First-principles data

Crystal & Symmetry & System & Functional & Remark & Result & observed \\
\hline
CoAg3Cu4 & Pmm2 & - & PET-OMat-S (machine-learned potential) & - & volume 14.0 Å3/atom & - \\
tetragonal Pt4Ru5 & #139 & - & PET-OMat-S (machine-learned potential) & - & volume 14.6 Å3/atom & - \\
SrCo3O4 & P4/mmm & - & r2SCAN meta-GGA & doubtful & near-EF spin polarization -66.75 % & - \\
rhombohedral Pb4SrTe5 & #166 & (0001) biaxial strain, ε = -1.6% & PET-OMat-S (machine-learned potential) & - & volume 35.6 Å3/atom & - \\
monoclinic gold(III) chloride (AuCl3) & #14 & (001) biaxial strain, ε = +2.25% & GW (G0W0@r2SCAN) & - & strong optical absorption onset E_onset at 10 μm⁻¹ 3.566 eV; R at 589 nm 13.26 %; refractive index at 589 nm 2.145; extinction coefficient k at 589 nm 0.000; refractive index at 193 nm 1.507; extinction coefficient k at 193 nm 1.301 & - \\
RbNiO6I & P312 & - & DFT (PBEsol) & - & strong optical absorption onset E_onset at 10 μm⁻¹ 1.531 eV; refractive index at 589 nm 2.521; extinction coefficient k at 193 nm 0.145 & - \\
hexagonal YLuCu2Si2 & #187 & at the lattice parameters of LuScCu2Si2 & DFT (PBEsol) & - & average nearest-neighbor distance ⟨dNN⟩ 2.519 Å; average distance from the Y site to its 12 nearest neighbors 2.940 Å & - \\
Nb4V4Ru4Al3Ga & P-43m & - & PET-OMat-S (machine-learned potential) & without LO-TO splitting & top zone-centre optical mode 324 cm^-1 & - \\
tetragonal Fe2NiB2 & #127 & - & r2SCAN meta-GGA & - & net magnetization 0.98 Bohr magnetons per atom & - \\
CaNiF6 & R-3 & - & PBEsol+U & - & calculated E_gap 2.11 eV & - \\
triclinic C9H5N & #2 & 1 GPa & rVV10 & - & calculated minimum vertical band gap 2.801 eV & - \\
tetragonal VCu & #123 & at the lattice parameters of VRh & M06-SX & - & calculated E_gap 0.00 eV & - \\
rhombohedral RbFeF6 & #148 & at the lattice parameters of KFeF6 & RS-DDH & - & net magnetization 0.38 Bohr magnetons per atom & - \\
trigonal SrMnTeO6 & #149 & - & MS-PBEl & - & hole effective mass (harmonic mean over directions) 2.932 m0; max. atomic spin moment ms 2.754 μB & - \\
tetragonal Sc3CoAg2 & #123 & - & DFT (PBEsol) & - & ρ_calc 6.399 g cm⁻³; average nearest-neighbor distance ⟨dNN⟩ 2.812 Å; a 3.183 Å; lattice parameter c 10.49 Å; average distance from the Ag site to its 8 nearest neighbors 2.930 Å & - \\
ThSe2 & P4/nmm & - & PET-OMat-S (machine-learned potential) & - & volume 26.4 Å3/atom & ThSe2 (Pnma): volume 25.41 Å³/atom (diffraction) \\
NbPdSi & Pnma & -1.2% biaxial strain in the (010) plane & r2SCAN meta-GGA & - & a 6.387 Å; b-axis lattice constant 3.807 Å; lattice parameter c 7.363 Å; ρ_calc 8.438 g cm⁻³; average nearest-neighbor distance ⟨dNN⟩ 2.490 Å; shortest center-to-vertex distance in the Pd coordination polyhedron 2.404 Å & NbPdSi (Pnma): a = 6.43, b = 3.767, c = 7.444 Å (Guinier powder X-ray diffraction, on the paper's own axes) \\
rhombohedral Cr2TiTa2C5 & #160 & - & DFT (PBEsol) & - & E_f -0.39 eV/atom & - \\
orthorhombic Hf2Nb3MoN6 & #38 & - & MS-B86bl & - & density of states N(E) averaged over approximately EF ± 0.4 eV 0.332 states/eV per atom & - \\
orthorhombic C3H3BrO2 & #36 & 1 GPa & HSE06+BSE & - & ground-state direct-exciton binding energy 2.030 eV; E_opt (first bright exciton) 3.235 eV; strong optical absorption onset E_onset at 10 μm⁻¹ 3.101 eV & - \\
monoclinic Mg4Zn3CdSe8 & #5 & uniaxial strain ε = +4.5% along [001] & HSE06 hybrid DFT & - & calculated minimum vertical band gap 2.682 eV; hole effective mass (harmonic mean over directions) 0.430 m0; energy difference ΔE with respect to the unstrained lattice 8.534 meV/atom; longitudinal stress in uniaxial tension (+) or compression (−) 2.353 GPa & - \\
orthorhombic NbNi2Al8 & #71 & (100) biaxial strain, ε = +3% & r2SCAN meta-GGA & - & a 3.753 Å; b-axis lattice constant 7.385 Å; lattice parameter c 12.13 Å; ρ_calc 4.211 g cm⁻³; average nearest-neighbor distance ⟨dNN⟩ 2.586 Å; shortest center-to-vertex distance in the Ni coordination polyhedron 2.527 Å & - \\
orthorhombic SbVO4 & #36 & at the lattice parameters of SbNbO4 & rMGGAC & - & calculated E_gap 2.27 eV & - \\
hexagonal MgHf5 & #189 & - & DFT (PBEsol) & without LO-TO splitting & top zone-centre optical mode 260 cm^-1 & - \\
tetragonal PbMgSe2 & #123 & - & HSE06 hybrid DFT & - & calculated E_gap 0.00 eV & - \\
tetragonal LaPt5As & #123 & - & r2SCAN meta-GGA & - & E_f -0.64 eV/atom & - \\
orthorhombic TaCoNi & #63 & - & EAM (force field) & doubtful: it relaxed to a cell whose proportions differ from the given one's by over 8% & bulk modulus 176 GPa & - \\
cubic CrZn12 & #204 & - & HSE12s & not the ground state & net magnetization 0.31 Bohr magnetons per atom & - \\
tetragonal LaCoNb2O7Br & #123 & (001) biaxial strain, ε = +0.75% & TASK & - & net magnetization 0.25 Bohr magnetons per atom & - \\
rutile nickel fluoride & - & - & r2SCAN meta-GGA & - & a 4.644 Å; lattice parameter c 3.063 Å; ρ_calc 4.861 g cm⁻³; average nearest-neighbor distance ⟨dNN⟩ 1.988 Å & a = 4.65, c = 3.084 Å (diffraction), density 4.82 g/cm³ (rutile) \\
orthorhombic Hf2Ir3Ni3 & #47 & - & r2SCAN meta-GGA & - & maximum distance from Ir to its first-shell neighbors 2.730 Å & - \\
carbon dioxide-III & #64 & 6 GPa & rVV10 & - & volume 10.9 Å3/atom & CO2 (Pa-3) at ambient pressure: volume 14.82 Å³/atom (150 K, diffraction) \\